DFT results

| crystal | symmetry | theory | result | expt. |
|---|---|---|---|---|
| C<sub>3</sub>H<sub>10</sub>Cl<sub>2</sub>N<sub>2</sub>Pt | No. 57 | r2SCAN+rVV10 | absolute value of the nuclear quadrupole coupling constant of chlorine 32.1 MHz; highest Cl NQR frequency 16.1 MHz | - |
| Gd<sub>2</sub>PdPt<sub>3</sub>Sn<sub>2</sub> | No. 156 | r2SCAN | DOS(E<sub>F</sub>) (with SOC) 0.46 per eV per atom | - |
| Ba₃Ac₂PuN₆ | C2/m, monoclinic | r2SCAN shifted to the HSE06 gap | calculated absorption onset relative to the band gap 0.01 eV; photon energy hν at the 10 per micron onset of direct absorption 1.90 eV; linear absorption coefficient (direct transitions, 589 nm) 12 per μm; theoretical maximum power conversion efficiency of a 0.5 μm thick solar cell from direct absorption 30.9 % | - |
| calcium tetrafluoroborate (Ca(BF<sub>4</sub>)<sub>2</sub>) | No. 12 | r2SCAN | EFG V<sub>zz</sub> (Ca) 1.77 ×10²¹ V/m²; asymmetry parameter η of the Ca EFG tensor 0.13; absolute value of the nuclear quadrupole coupling constant of calcium 1.75 MHz; highest Ca NQR frequency 0.374 MHz; EFG V<sub>zz</sub> (B) -0.64 ×10²¹ V/m²; asymmetry parameter η of the B EFG tensor 0.01 | - |
| RbNa<sub>2</sub>CrF<sub>6</sub> | No. 14 | r2SCAN+U | spontaneous magnetization 0.24 T | - |
| NaHf<sub>2</sub>Te<sub>4</sub> | No. 10 | r2SCAN+rVV10 | d<sub>NN</sub>(Hf–Te) 2.88 angstrom; d<sub>NN</sub>(Na–Te) 3.13 angstrom | - |
| FrRbSb<sub>3</sub> | No. 69 | r2SCAN+rVV10 shifted to the HSE06 gap | long-wavelength limit of the optical refractive index n<sub>∞</sub> 3.37; high-frequency dielectric constant ε<sub>∞</sub> 11.3; real refractive index (589 nm) 2.84; zero-frequency electronic birefringence Δn(0) 1.794; birefringence at 589 nm 1.159; photon energy hν at the 1 per micron onset of direct absorption 0.38 eV | - |
| L10 CuAu | No. 123 | r2SCAN | Cu 3d projected DOS at the Fermi level (states/eV per Cu atom) 0.096; Au 5d projected DOS at the Fermi level (states/eV per Au atom) 0.093 | - |
| K<sub>2</sub>ZnTe<sub>2</sub> | No. 72 | r2SCAN | r2SCAN gap without SOC 2.37 eV | band gap = 3.0 eV (powder, optical) |
| BaLa<sub>4</sub>Au<sub>5</sub> | No. 123 | r2SCAN | imaginary part of the interband dielectric function at 0.5 eV 52; imaginary part of the interband dielectric function at 0.75 eV 31; imaginary part of the interband dielectric function at 1 eV 20; imaginary part of the interband dielectric function at 1.25 eV 14; imaginary part of the interband dielectric function at 1.5 eV 13; imaginary part of the interband dielectric function at 2 eV 15 | - |
| BaAgBiSe3 | P21/m | r2SCAN+rVV10 | Bi 6p orbital occupancy per atom 2.3; Se 4p orbital occupancy per atom 4.9; occupied Se 4p band centre relative to the VBM -2.23 eV | - |
| Sc2Cl3 | C2/m | r2SCAN+rVV10 | hole mass 21° off [101] 2.1 m₀; effective mass of holes in the b direction 3.8 m₀; hole mass 8° off [10−1] 24 m₀ | - |
| Li₂Ba₂US₅ | C2/m, monoclinic | r2SCAN | energy offset ΔE to the next same-spin valence band 0.36 eV | - |
| Ba<sub>6</sub>NiPt | No. 163 | r2SCAN | calculated energy band gap 0.00 eV | - |
| AgCrSnSe<sub>2</sub>S<sub>2</sub> | No. 44 | r2SCAN | effective mass of electrons 0.30 m₀ | - |
| Sr<sub>3</sub>AgGa | No. 63 | r2SCAN+rVV10 | real part of the dielectric function at 633 nm -6.3; ε<sub>2</sub> at 633 nm 8.5 | - |
| Li<sub>4</sub>NbO<sub>4</sub> | No. 87 | r2SCAN | real part of the dielectric function at 633 nm 1.2; ε<sub>2</sub> at 633 nm 0.13 | - |
| MnCrVS<sub>4</sub> | No. 8 | HSE06 | calculated energy band gap 0.33 eV | - |
| CsBrF<sub>2</sub> | No. 166 | r2SCAN | D<sub>calc</sub> 3.36 g/cc | - |
| Zn<sub>2</sub>(AsO<sub>4</sub>)(OH) | No. 2 | r2SCAN | incompressibility 68 GPa | - |
| Ba<sub>2</sub>Pt<sub>6</sub>SiB | No. 166 | r2SCAN | enthalpy of formation -0.77 eV per atom | - |
| TaNi<sub>6</sub>Ga | No. 187 | r2SCAN | reflectivity at 450 nm 57 %; reflectivity at 550 nm 58 %; reflectivity at 633 nm 62 %; reflectivity at 650 nm 62 % | - |
| C<sub>6</sub>H<sub>4</sub>CuN<sub>6</sub>O<sub>4</sub> | No. 12 | r2SCAN+rVV10 | Cu 3d orbital occupancy per atom 9.3; occupied Cu 3d band centre relative to the VBM -2.25 eV; C 2p orbital occupancy per atom 2.6; occupied C 2p band centre relative to the VBM -5.24 eV; O 2p orbital occupancy per atom 4.4; occupied O 2p band centre relative to the VBM -3.58 eV | - |
| barium gadolinium tantalate (Ba<sub>2</sub>GdTaO<sub>6</sub>) | No. 12 | r2SCAN | mean atomic volume 15.4 Å³ per atom | - |